Simulation summary

We ran r2SCAN on the Ga<sub>4</sub>Si<sub>3</sub>O<sub>12</sub>(101) surface (I-42d) (remark: may be polar) and found that its E<sub>surf</sub> is 1.42 J m⁻².
We ran r2SCAN on the Zn<sub>3</sub>Ta<sub>2</sub>Se<sub>3</sub>(100) surface (Pmc2<sub>1</sub>) and found that its E<sub>surf</sub> is 0.25 J m⁻².
We ran r2SCAN on magnesium antimonide (I-42d) and found that its bulk modulus B<sub>0</sub> is 40 GPa. In the lab, Mg3Sb2 (trigonal CaAl2Si2-type, P-3m1) shows a bulk modulus of 38 GPa (300 K, equation of state fit to powder XRD).
When Cs5RbO (Immm) is calculated with r2SCAN, for the best-conducting or the mean polarisation, the lowest plasmon resonance energy (max-conductivity or avg. polarization) is 2.40 eV.
We ran r2SCAN on the (120) surface of PbBi6O12 (P-1) and found that its E<sub>surf</sub> is 0.50 J m⁻².
When NaVMo<sub>2</sub>Se<sub>6</sub> (P6<sub>3</sub>/mcm) is calculated with r2SCAN, the theoretical bandgap is 1.15 eV.
We ran r2SCAN on the holmium dodecaboride(210) surface (Fm-3m) and found that its E<sub>surf</sub> is 3.13 J m⁻².
We ran r2SCAN with the gap of HSE06, with independent particles on zinc-blende BP (F-43m) and found that its imaginary refractive index k of the film at 193 nm is 1.44 and its refractive index n of the film at 193 nm is 4.91.
When HfSnO3 (R-3) is calculated with HSE06, the theoretical bandgap is 3.03 eV.
We ran HSE06 on Cs<sub>3</sub>As<sub>4</sub>OCl<sub>6</sub>F<sub>7</sub> (P1) and found that its theoretical minimum vertical gap between the valence and conduction bands is 5.09 eV, its theoretical E<sub>g</sub>^SOC is 5.08 eV, its calculated density is 2.72 g/cm3 and its formation energy with respect to competing phases is 20 meV/atom.
We ran r2SCAN+rVV10 on NiPtSe2Br2 (P-3m1) and found that its enthalpy of formation is -0.56 eV atom⁻¹.
When AuVO<sub>3</sub> (Pm-3m) is calculated with r2SCAN, the charge-current spin polarization P<sub>j</sub> (majority spin positive) is 0.00 %, the ω<sub>p</sub>,min over all directions is 1.43 eV, the free-carrier plasma frequency along the direction where it is highest is 1.43 eV, the resistivity–mean free path product is 57.3 10⁻¹⁶ Ω m², the ρλ figure of merit along the optimum axis is 57.3 10⁻¹⁶ Ω m² and the ρ<sub>0λ</sub> along the worst transport axis is 57.3 10⁻¹⁶ Ω m².
We ran DD-r2SCANH with spin-orbit coupling on lutetium oxyhydride (P2<sub>1</sub>/c) and found that its bandgap difference (lowest direct − fundamental, DD-r2SCANH) is 0.18 eV.
We ran vdW-DF-cx on 1T-rhodium ditelluride (P-3m1) and found that its V/N is 23.6 Å^3/atom. In the lab, RhTe2 (Pa-3) shows a volume of 22.27 Å³/atom (diffraction).
We ran Boltzmann equation in PET-MAD, on a structure that the potential relaxed and DFT didn't on Zr<sub>10</sub>Co<sub>5</sub>Ir<sub>4</sub>CuSn<sub>2</sub>Bi<sub>8</sub> (P-4) (temperature: 300) and found that its fraction of the scattering of heat-carrying phonons arising from four-phonon (4ph) processes at room temperature in a Boltzmann transport calculation with a machine learning interatomic potential (MLIP) is 3.0 %, its MFP below which phonons contribute 50% of κ<sub>lat</sub> at room temperature (ML potential, BTE) is 75.5 nm, its a-axis lattice thermal conductivity at room temperature (BTE, machine-learned potential) is 6.19 W/mK, its bb component of the lattice thermal conductivity tensor at room temperature (BTE with MLIP force constants) is 6.19 W/mK and its c-axis κ<sub>lat</sub> at room temperature from Boltzmann transport with a machine-learned force field is 6.18 W/mK.
We ran r2SCAN on the Pd<sub>4</sub>ZnAl<sub>3</sub>(114) surface (I4/mmm) and found that its E<sub>surf</sub> is 1.35 J m⁻².